Calculated properties

crystal	space group	case	theory	remark	result	observed
face-centered cubic Au	-	-	PBEsol	doubtful	DOS within ~0.4 eV of EF 0.345 states/eV per atom	-
rhombohedral BiI₃	R3̄	-	PBE+D3(BJ)	-	average volume per atom 42.2 Å³ per atom	volume 42.23 Å³/atom (diffraction)
LuTaO4	C2/m	-	PBE	-	calculated E_gap 3.76 eV	-
sinoite (Si₂N₂O)	-	neutral Si vacancy, simulation box of 30 atoms	revPBE+D3(BJ)	-	net μ_spin per cell 4 Bohr magnetons; maximum spin magnetic moment on a single atom 0.953 Bohr magnetons	-
monoclinic Cd₅Zn₃S₄Se₂Te₂	Cm	-	PBEsol	-	average volume per atom 25.5 Å³ per atom	-
(112̄0) rhombohedral MgLiH₃ surface	R3c	5.0 Å thick film	PBE	-	valence band maximum below the vacuum level 5.18 eV	-
wurtzite InAs	-	-	PBE	doubtful: it includes the strain energy of another functional's geometry	formation energy from the elements -0.21 eV/atom	InAs (F-43m): formation enthalpy -58.6 kJ/mol (298 K)
rhombohedral NbHf₃C₄	R3̄m	-	PET-OMat-S (machine-learned potential)	-	lowest q = 0 optical phonon frequency ν_opt (minus sign if imaginary) 99.19 cm^-1	-